First-principles data

MACE-MPA-0 (machine-learned potential) run on Mo2Co3Pd3 in Pmmm finished: average volume per atom = 13.5 Å3/atom
GGA-PBEsol run on NaInCl₄ in R3̄m, No. 166, under 1.5 GPa pressure finished: relative volume change = -4.077 %
GGA-PBE run on GaIn₅N₆ in P3m1, No. 156, under biaxial strain of +1.5% in the (112̄0) plane finished: cell parameter a = 3.553 Å, c lattice constant = 17.42 Å, density ρ = 6.432 g/cm^3, average nearest-neighbor distance ⟨dNN⟩ = 2.136 Å, shortest In–neighbor distance in the first coordination shell = 2.171 Å, maximum first-shell bond length around indium = 2.226 Å
GGA-PBE run on BaCaTi₂O₆ in P4/mmm, No. 123, +0.8% [110] uniaxial strain finished: strain energy = 0.584 meV/atom, tension-positive uniaxial stress = 2.113 GPa
HSEsol run on MgZnAl4O8 in F-43m, +3.6% biaxial strain in the (001) plane finished: computed VBM–CBM gap = 5.87 eV
r²SCAN run on In₅AlN₆ in P3m1, No. 156 finished: computed Eg^dir = 0.304 eV
mBJ run on Ge₄Si in Imma, No. 74, under biaxial strain of -3% in the (010) plane finished: computed Eg^dir = 0.518 eV [measured: Si0.2Ge0.8 (hexagonal (lonsdaleite, 2H) random alloy, P63/mmc): band gap 0.57 eV (nanostructure, 4 K, photoluminescence)]
GGA-PBEsol run on Fe₂Co₇Pt in P3m1, No. 156 finished: density of electronic states g(E) within roughly 0.2 eV on either side of the Fermi level = 1.062 states/eV per atom, spin polarization near the Fermi level = -65.38 %, maximum site-projected spin moment = 2.486 μB
LDA run on WMoGeSi₃ in Amm2, No. 38, -2.25% [010] uniaxial strain finished: computed VBM–CBM gap = 0.00 eV
GGA-PBEsol run on CdAuAlSe4 in R3m finished: heat of formation = -0.30 eV/atom
PET-MAD-S 1.6+D3(BJ) (machine-learned potential) run on Al3AsSb2 in P3m1 finished: lowest zone-centre optic mode frequency (negative when imaginary) = 47.00 cm^-1
GGA-PBE run on TiNbSiGe in Pmm2, +2% biaxial strain in the (001) plane finished: density of electronic states g(E) within roughly 0.2 eV on either side of the Fermi level = 0.578 states/eV per atom, strain energy = 11.94 meV/atom, average in-plane stress (σxx + σyy)/2 (tensile > 0) = 5.604 GPa